## CaF2 (calcium difluoride) in Fm-3m, cubic, +2% biaxial strain parallel to (110)
DFT (r2SCAN) results
remark: without LO-TO splitting
highest zone-center phonon: 324 cm⁻¹
experimental value: unstrained CaF2 (fluorite, Fm-3m): highest zone-centre phonon 323 cm⁻¹ (single crystal, 300 K, Raman spectroscopy)

## TiZrC in P3m1, trigonal
DFT (PBEsol) results
density of states within about 0.2 eV of the Fermi level: 0.685 states/eV per atom
mean Fermi velocity: 2.672 10⁵ m/s
Drude plasma energy (mean over directions): 3.170 eV
Drude plasma energy (in the basal plane): 3.561 eV
Drude plasma energy (along c): 2.188 eV
resistivity times mean free path, ρλ (mean over directions): 16.61 10⁻¹⁶ Ω m²

## 1T-silicon ditelluride in P-3m1, trigonal, +1% uniaxial strain parallel to [11-20]
r2SCAN+D3(BJ) results
lattice constant a: 3.769 Å
lattice constant c: 6.729 Å
density: 5.635 g/cm³
mean distance to the nearest neighbour: 2.705 Å
shortest distance from Si to its first shell of neighbours: 2.705 Å
longest distance from Si to its first shell of neighbours: 2.714 Å
experimental value: unstrained SiTe2 (CdI2 type, P-3m1): density 4.39 g/cm³ (pycnometry)

## K4Cu4SeS3 in Imm2, orthorhombic, +1.2% biaxial strain parallel to (010)
DFT-LDA results
calculated band gap: 0.23 eV

## BaOsAsO6 in P312
GAM results
remark: not the ground state
lowest optical phonon at the zone centre (negative if imaginary): 87.00 cm⁻¹

## Ti4ZnPd in Cmmm
DFT (r2SCAN) results
formation energy: -0.33 eV per atom

## Mg2W3O8 in P63mc, hexagonal
vdW-DF-cx results
remark: doubtful: it includes the strain energy of another functional's geometry
formation energy: -2.33 eV per atom

## In2GaAl2Sb5 in R3m, rhombohedral
GAM results
formation energy: 0.11 eV per atom

## Cd4Bi in P-3m1, trigonal
PET-OMat-S (machine-learned potential) results
remark: without LO-TO splitting
highest zone-center phonon: 127 cm⁻¹

## InAlPAs in Pmm2, orthorhombic
DFT (r2SCAN) results
formation energy: -0.52 eV per atom

## InAlPSb in Pmc21
PET-MAD-S 1.6 (machine-learned potential) results
bulk modulus: 57 GPa

## YRu2Ga3 in P6/mmm
hybrid DFT (HSE06) results
density of states within about 0.2 eV of the Fermi level: 0.801 states/eV per atom

## 4Hb-TaS2 in P63/mmc, +0.5% biaxial strain in the (0001) plane
r2SCAN+D3(BJ)-ATM results
calculated band gap: 0.00 eV

## Sr2Li2CoO2S2 in I4/mmm, tetragonal, uniaxial strain ∥ [001]: +1.5%, transverse dimensions constant
hybrid DFT (HSE06) results
magnetic moment: 0.30 μB per atom

## Mg2LuNbO6 in R3, rhombohedral
r2SCAN+D3(BJ) results
remark: doubtful: it includes the strain energy of another functional's geometry
formation energy: -3.23 eV per atom

## BaNiSn2Ge in I4mm, tetragonal, at the lattice parameters of SrNiSn2Ge
DFT (PBEsol) results
resistivity times mean free path, ρλ (along c): 23.20 10⁻¹⁶ Ω m²

## In2GaTe2Se in P-3m1, trigonal
LDA (VWN) results
remark: doubtful
density of states within about 0.2 eV of the Fermi level: 0.416 states/eV per atom

## L12 ZrAl3 in Pm-3m, at 6 GPa
vdW-DF3-opt1 results
volume: 16.1 Å³ per atom
experimental value: ZrAl3 (I4/mmm) at ambient pressure: volume 17.26 Å³/atom (diffraction)

## CdYAuGa in F-43m, cubic
hybrid DFT (HSE06) results
shear modulus (Hill average): 25.24 GPa
Young's modulus (Hill average): 68.53 GPa
elastic constant C11: 100.7 GPa
elastic constant C12: 70.18 GPa
elastic constant C44: 35.37 GPa
Poisson's ratio (Hill average): 0.358

## IrPtAl2 in P4/mmm
LAK results
volume: 14.1 Å³ per atom

## BaTa2O6 (barium metatantalate) in P-31m, trigonal, +0.8% biaxial strain parallel to (0001)
DFT-LDA results
calculated band gap: 4.12 eV
experimental value: unstrained BaTa2O6 (orthorhombic): band gap 4.1 eV

## Zr6PtSb2 in P-62m, hexagonal, +2.4% biaxial strain parallel to (11-20)
r2SCAN+SOC results
volume: 22.6 Å³ per atom

## ordered Mg0.5Hg0.5S in R-3m, rhombohedral
GLLB-SC results
hole mass (harmonic mean over directions): 1.156 m_e

## ZnO (zinc monoxide) in P42/mmc, tetragonal
CHGNet 0.3.0 (machine-learned potential) results
lowest optical phonon at the zone centre (negative if imaginary): 116.1 cm⁻¹